AlPS4 (space group I-4); GGA-PBEsol; calculated E_g (direct) 2.438 eV
RbKCsTiOF5 (space group Imm2); r²SCAN; calculated E_g (direct) 4.671 eV
Ba2Cu2Cd2S5 (space group C2/m), uniaxially strained by -1% along [001]; DD-RSH-CAM+SOC; calculated E_g (direct) 2.705 eV [expt.: unstrained Ba2Cu2Cd2S5 (C2/m): band gap = 2.21 eV (UV-vis diffuse reflectance)]
Bi2Si2O7 (space group C2/m), at 12 GPa; MS0; calculated E_g (direct) 3.037 eV
AgCs2AlF6 (space group Fm-3m), with the lattice vectors of AgTl2AlF6; r²SCAN; calculated E_g (direct) 4.216 eV
In2P2S2Te5Se (space group P1), uniaxially strained by +0.5% along [010]; HSE; calculated E_g (direct) 1.432 eV
CuAgGa2Se2Te2 (space group P1), with the lattice vectors of CuAgAl2Se2Te2; HISS; calculated E_g (direct) 1.749 eV
NaYO2 (space group P63/mmc), +2% uniaxial strain along [11-20], other dimensions held; r²SCAN; calculated E_g (direct) 4.601 eV
selenium dioxide (space group P42/mbc), ε_biax = -2% in the (001) plane; HSE06+D3(BJ); calculated E_g (direct) 5.389 eV; ΔE vs. the undeformed cell 2.423 meV atom⁻¹; mean in-plane stress (negative in compression) -1.454 GPa
In3PAsBi (space group Imm2), with the lattice vectors of In3PAsSb; r2SCAN50; calculated E_g (direct) 1.840 eV
α-krypton difluoride (space group I4/mmm), at 4 GPa; HSE06+D3; calculated E_g (direct) 5.355 eV
SrCaPb2TeS3 (space group Pm); LC-ωPBE; calculated E_g (direct) 6.451 eV
Cu2ZnSnSe4 (space group I-42m), -2.4% uniaxial strain along [110], other dimensions held; HISS; calculated E_g (direct) 1.208 eV; ΔE vs. the undeformed cell 5.146 meV atom⁻¹; applied uniaxial stress (σ > 0 for tension) -2.972 GPa [expt.: unstrained Cu2ZnSnSe4 (kesterite, I-4): band gap = 1.0 eV (approximate value)]
half-Heusler titanium cobalt antimonide, ε_biax = +0.8% in the (001) plane; GW (G₀W₀@PBE); calculated E_g (direct) 2.044 eV
hafnium oxide (space group Pnma); r²SCAN; calculated E_g (direct) 5.405 eV [expt.: HfO2 (phase not stated): smallest direct gap = 5.9 eV]
PbGaAlSe4 (space group P4/nbm); HSE; calculated E_g (direct) 2.179 eV
α-PbO2-type germanium dioxide (space group Pbcn), ε_biax = +1.5% in the (001) plane; HSEsol; calculated E_g (direct) 3.692 eV [expt.: unstrained GeO2 (rutile, P42/mnm): band gap = 4.68 eV]
NaAg3SiSe4 (space group P-43m), with the lattice vectors of NaAg3TiSe4; evGW0@r2SCAN; calculated E_g (direct) 1.595 eV
GaAlN2 (space group R-3m); DFT-LDA; calculated E_g (direct) 2.717 eV
Li2TaBiO6 (space group R3); HSE; calculated E_g (direct) 3.473 eV
MgTiN2 (space group R-3m), at 3 GPa; GGA-PBEsol; calculated E_g (direct) 1.476 eV
LiTiIrSn (space group F-43m), with the lattice vectors of LiHfIrSn; HSE; calculated E_g (direct) 2.066 eV
Sc2InN3 (space group P-3m1), -2.4% biaxial strain in the (0001) plane; WC; calculated E_g (direct) 1.832 eV
TaNbCo2Si2 (space group P-4m2), ε_biax = -0.75% in the (001) plane; HSE (remark: doubtful: the step to a band edge, which was taken from another method's bands, may not hold here); calculated E_g (direct) 2.027 eV
zinc blende ZnS, ε_biax = +1% in the (111) plane; ωB97X; calculated E_g (direct) 7.888 eV [expt.: unstrained ZnS (cubic, F-43m): band gap = 3.8 eV (single crystal)]
monoclinic arsenic telluride, ε_biax = +2% in the (001) plane; rVV10; calculated E_g (direct) 0.368 eV [expt.: unstrained As2Te3 (C2/m): band gap = 1.0 eV (298 K)]
cubic double perovskite barium zinc tungstate, ε_biax = +1.2% in the (110) plane; r2SCAN+SOC; calculated E_g (direct) 3.472 eV
Ga4Al3PAs6 (space group R3m); GW (G₀W₀@r2SCAN); calculated E_g (direct) 2.047 eV
RbAcS2 (space group P63/mmc); HSE; calculated E_g (direct) 3.927 eV; harmonic average of the effective mass of holes over crystal directions 2.197 m0; shear modulus (VRH average) 19.54 GPa; isotropic Young's modulus in the Voigt–Reuss–Hill (VRH) scheme 49.47 GPa; single-crystal elastic constant C11 72.90 GPa; single-crystal elastic constant C12 24.85 GPa
Sc2GaN3 (space group I4/mmm), ε_biax = -1% in the (001) plane; ωB97X; calculated E_g (direct) 6.399 eV
TiSiC2 (space group P-4m2), at 10 GPa; GLLB-SC; calculated E_g (direct) 1.580 eV
GaCl2I (space group C2/m), at 3 GPa; DD-RSH-CAM; calculated E_g (direct) 5.363 eV